First-principles data

| Formula | Symmetry | System | Method | Remark | Result | lab value |
|---|---|---|---|---|---|---|
| monoclinic Mn$_{8}$PtPdCo$_{2}$ | C2/m | - | HSE06 | doubtful: the cell isn't fully relaxed | formation energy -0.19 eV per atom | - |
| ordered NbS0.5Se0.5Te | P3m1 | (0001) plane strained biaxially by +0.5% | HSE06 | - | theoretical band gap 0.00 eV | - |
| tetragonal Mg$_{2}$GeTe$_{4}$ | I$\bar{4}$2m | keeping the Mg$_{2}$SiTe$_{4}$ lattice | PBEsol | - | theoretical band gap 0.88 eV | - |
| Co3Ni3Cu | Cm | - | PBEsol | - | theoretical band gap 0.00 eV | - |
| tetragonal AlCo$_{2}$AgTe$_{4}$ | I$\bar{4}$2m | - | vdW-DF-cx | not the ground state; doubtful | density of states within about 0.2 eV of the Fermi level 0.908 states/eV per atom | - |
| HgGa4As4S | R3m | - | HLE17 | - | electron effective mass 0.03 electron masses | - |
| Ag3CuSe2 | R32 | - | r²SCAN | - | volume 21.2 Å³ per atom | - |
| rhombohedral Ru$_{3}$TiBa$_{4}$O$_{12}$ | R$\bar{3}$m | under 7.5 GPa pressure | MACE-MPA-0 (machine-learned potential) | - | volume 13.3 Å³ per atom | - |
| trigonal GeSnS$_{2}$Te$_{2}$ | P$\bar{3}$m1 | - | vdW-DF2 | - | formation energy -0.13 eV per atom | - |
| orthorhombic Ni$_{5}$Al | Cmmm | - | SevenNet-0 (machine-learned potential) | - | volume 11.1 Å³ per atom | - |
| α-KrF2 | I4/mmm | - | LDA | - | theoretical smallest direct gap 3.299 eV | - |
| Sc2CoNiO6 | P21/c | - | r²SCAN | - | magnetic moment 0.10 μB per atom | - |
| triclinic C$_{4}$H$_{5}$BrClN$_{3}$ | P$\bar{1}$ | under 1 GPa pressure | r²SCAN+rVV10 | - | volume 11.0 Å³ per atom | C4H5BrClN3 (P-1) at ambient pressure: volume 11.97 Å³/atom (158 K, diffraction) |
| trigonal In$_{4}$SnTe$_{7}$ | P$\bar{3}$m1 | keeping the SnSb$_{4}$Te$_{7}$ lattice | r²SCAN+rVV10 | - | density of states within about 0.4 eV of the Fermi level 0.296 states/eV per atom | - |
| SrLaRu2Si2 | P4mm | - | r²SCAN+SOC | - | density of states within about 0.2 eV of the Fermi level 0.628 states/eV per atom | - |
| monoclinic C$_{8}$H$_{6}$S$_{2}$ | P2$_{1}$/c | - | r²SCAN+D3(BJ) | - | lowest optical phonon at the zone centre (negative if imaginary) 35.51 cm⁻¹ | - |
| GaB3N3As | P3m1 | - | HSE06 | doubtful | theoretical band gap 0.49 eV | - |
| CsKH2Cl4 | I422 | on the lattice of CsKH2Br4 | HSE06 | - | electron effective mass 0.48 electron masses | - |
| monoclinic RuTiZrHfN$_{4}$ | P2/m | - | PBEsol | - | density of states within about 0.2 eV of the Fermi level 0.669 states/eV per atom | - |
| K2AlInSb2 | Cm | - | LAK | - | formation energy -0.44 eV per atom | - |
| trigonal Hg$_{3}$Cd$_{3}$S$_{2}$Te$_{4}$ | P3m1 | - | PET-OMat-S (machine-learned potential) | - | lowest optical phonon at the zone centre (negative if imaginary) 15.78 cm⁻¹ | - |
| trigonal Zn$_{2}$Au$_{7}$ | P$\bar{3}$1m | keeping the Au$_{7}$Ni$_{2}$ lattice | PBEsol | - | density of states within about 0.2 eV of the Fermi level 0.305 states/eV per atom | - |
| orthorhombic LiAg$_{9}$ | Pmmm | - | PET-MAD-S 1.6 (machine-learned potential) | - | shear modulus (Hill average) 29.22 GPa; Young's modulus (Hill average) 77.89 GPa; Poisson's ratio (Hill average) 0.333; longitudinal speed of sound in a polycrystal 3.516 km/s; transverse speed of sound in a polycrystal 1.760 km/s; elastic Debye temperature 227.7 K | - |
| tetragonal ZrPb$_{2}$O$_{2}$Se$_{2}$ | I4/mmm | under uniaxial strain of +3% in the [110] direction, other dimensions fixed | r²SCAN | - | electron effective mass 0.30 electron masses | - |